Calculated properties

Q: What does r2SCAN+D4 give for CaMgO4 in P21/c?
A: The volume is 11.0 Å³/atom.

Task: estimate the PBEsol result for AlInP2 in P3m1.
Answer: volume 21.1 Å³/atom

Q: What does PBE give for corundum-type vanadium trioxide in R-3c (under uniaxial strain of +2% in the [1-100] direction)?
A: The volume is 9.9 Å³/atom.
Measurements on unstrained V2O3 (R-3c) find a volume of 9.91 Å³/atom (diffraction).

Task: estimate the PBEsol result for strontiofluorite (strontium difluoride).
Answer: volume 15.9 Å³/atom
When it is measured, the volume is 15.54 Å³/atom (diffraction).